BeAlVO4 (Cmcm) / r²SCAN+U / density 3.91 g/cm³ / energy above competing phases 93 meV/atom
Bi₂Ag₃Ba₃Sb (No. 187) / HSE06 / formation energy -0.83 eV per atom
Ba6Mo3O11 (Immm) / r²SCAN+U / formation energy -2.63 eV per atom
IrCo₂As₃S₃ (No. 4) / r2SCAN / volume 15.2 Å³ per atom
TbKSe₂ (No. 166) / PBE (remark: 4f levels left out) / theoretical least direct gap 2.66 eV
GaInLi₂ (No. 194) / r2SCAN / formation energy -0.31 eV per atom
TaScRa₂O₆ (No. 225) / r2SCAN / formation energy -3.40 eV per atom
tetragonal ZrO₂ / r2SCAN / volume 11.3 Å³ per atom [measured: volume = 11.13 Å³/atom (diffraction)]
CuScSiSe4 (I-4) / HSE06 / theoretical least direct gap 2.41 eV
CrFeCa₂O₆ (No. 14) / r2SCAN / volume 10.5 Å³ per atom
AlLiSe₂ (No. 122) / DD-r²SCANH with spin-orbit coupling / excess of the least direct gap over the band gap by DD-r2SCANH 0.00 eV
Re₂K₄OCl₁₀ (No. 139) / r2SCAN / volume 26.1 Å³ per atom